Within PBE, Zr3N4 in Fd-3m is found to have a lattice constant a of 9.160 Å. Within MACE-MPA-0 (machine-learned potential), a neutral Te antisite on the Se site in NbWSe2Te2 in P-6m2, hexagonal (24-atom cell, from the pure elements) (remark: doubtful: it includes the strain energy of another functional's geometry) is found to have a formation energy of 0.47 eV. Within PBE, Al-site Ga (9-fold site) in nickel trialuminide in Pnma, orthorhombic (4.17% Ga) is found to have a lattice constant a of 6.589 Å, a lattice constant b of 7.401 Å, a lattice constant c of 4.842 Å, a mean distance from the doped site to its 9 nearest neighbours of 2.748 Å and a change in volume per atom of 0.222 %. The (11-20) surface of SrMg2N2 in P-3m1 (3.6 Å film) was studied in HSE06, where its calculated band gap equals 1.27 eV. A neutral Ge vacancy (next to 4 Ge) in SiGe in P3m1, trigonal (24-atom cell) was studied in r2SCAN+rVV10 (remark: doubtful), where its net spin moment of the cell equals 0.220 μB and its largest spin moment on one atom equals 0.105 μB. Experiment gives Sc2O3 (Ia-3) a formation enthalpy of -1906.7 kJ/mol, or -3.9523 eV/atom (298 K). B-type Sc2O3 in C2/m was studied in r2SCAN (remark: doubtful: it includes the strain energy of another functional's geometry), where its formation energy equals -3.80 eV per atom. Within RPBE, Nb-site W in TaNbC2 in Pmma, orthorhombic (1 in 8) is found to have a density of states within about 0.4 eV of the Fermi level of 0.408 states/eV per atom. Measurements on ZnS (F-43m) find a band gap of 3.7 eV (zincblende, 300 K). zinc blende ZnS in F-43m, cubic was studied in mBJ, where its calculated widest gap near the Fermi level equals 3.734 eV and its calculated gap between filled and empty levels equals 3.734 eV. The (010) surface plane of InSn in C2/m, monoclinic (11.5 Å film) was studied in PBEsol, where its surface energy equals 0.42 J/m². Zn-site Cu in ilmenite-type zinc tin trioxide in R-3, rhombohedral (12.5% Cu) was studied in PBE, where its net spin moment of the cell equals 1 μB and its largest spin moment on one atom equals 0.621 μB. In the lab, K2AgAs (C2221) shows a volume of 29.86 Å³/atom (diffraction). K2AgAs in Cmcm, orthorhombic was studied in PBE, where its volume equals 30.9 Å³ per atom. Within PBE, the (0001) surface plane of geikielite (magnesium metatitanate) in R-3, rhombohedral (4.7 Å film) is found to have a mean distance to the nearest neighbour of 1.822 Å, a distance between the film's outermost nuclei of 3.414 Å and a shortest distance between two atoms of 1.756 Å. Within r2SCAN, the (11-20) surface plane of Ti2Pt2GeSi in R3m, rhombohedral (6.2 Å film) is found to have a work function of 4.29 eV. Within PBEsol, the (100) surface of SrCaTi2O6 in I-42m (8.1 Å film) is found to have a surface energy of 1.07 J/m². Pd2Pt4Ge3 in Amm2, orthorhombic was studied in LDA, where its density of states within about 0.2 eV of the Fermi level equals 0.206 states/eV per atom. Within r2SCAN, N-site O (next to 2 In and 4 Sc) in ScInN2 in P4/mmm, tetragonal (1 in 16) (remark: doubtful) is found to have a net spin moment of the cell of 0.259 μB and a largest spin moment on one atom of 0.019 μB. Within LDA, the (010) surface plane of Ta2NbCN2 in Amm2, orthorhombic (4.6 Å film) is found to have a work function of 4.63 eV. The (010) surface plane of GaAl3PAs3 in Cm, monoclinic (4.0 Å film) was studied in PBE, where its ionization energy equals 5.62 eV. The (010) surface plane of Cd2Hg3Se2Te3 in Cm, monoclinic (9.2 Å film) was studied in HSEsol, where its calculated smallest direct gap equals 1.528 eV. Within PBE, the (010) surface of MgBe3O4 in Cm (7.1 Å film) is found to have an ionization energy of 5.79 eV. Within PBE0@PBE, a neutral As-on-P antisite (site 3 of 5) in a sheet of Ge5SiAsP5 (36-atom cell) is found to have a calculated widest gap near the Fermi level of 2.905 eV and a calculated gap between filled and empty levels of 2.905 eV. The (100) surface plane of Al3Sb2P in I-4m2, tetragonal (10.6 Å film) was studied in RPBE, where its electron affinity equals 4.31 eV. Within PBE, Hf substituting for Ta in Ta2NbAl9 in Fmmm (1 in 6) is found to have a density of states within about 0.4 eV of the Fermi level of 0.206 states/eV per atom. A neutral Te vacancy in 1T-nickel ditelluride (27-atom cell) was studied in PBE+D3(BJ), where its density of states within about 0.4 eV of the Fermi level equals 0.565 states/eV per atom. Within PBE, the (010) surface plane of MgZn2Se3 in Imm2, orthorhombic (18.3 Å film) (remark: doubtful: it includes the strain energy of another functional's geometry) is found to have a surface energy of 0.32 J/m². When AgGaS2 (I-42d) is measured, the band gap is 2.7 eV (77 K, photoluminescence excitation). tetragonal AGS was studied in r2SCAN, where its calculated widest gap near the Fermi level equals 1.540 eV and its calculated gap between filled and empty levels equals 1.540 eV. Within PBE, the (111) surface of Pd3In in Pm-3m (9.1 Å film) is found to have a calculated band gap of 0.00 eV. InGaAl2S6 in Cm, monoclinic was studied in PBEsol, where its shortest distance between two atoms equals 2.250 Å. Measurements on TaN (P-62m) find a = 5.191, c = 2.906 Å (ε, hexagonal). tantalum mononitride in P-62m, hexagonal was studied in PBE, where its lattice constant a equals 5.231 Å and its lattice constant c equals 2.924 Å. Hf3MoN2 in C2, monoclinic was studied in PBEsol, where its volume equals 14.4 Å³ per atom. The (11-20) surface plane of MgInAlO4 in R3m, rhombohedral (8.2 Å film) was studied in PBEsol, where its electron affinity equals 3.87 eV. In experiments on RuSi (P213), the band gap is 0.26 eV (electrical transport). FeSi-type RuSi in P213 was studied in RPBE, where its calculated widest gap near the Fermi level equals 0.226 eV and its calculated gap between filled and empty levels equals 0.226 eV.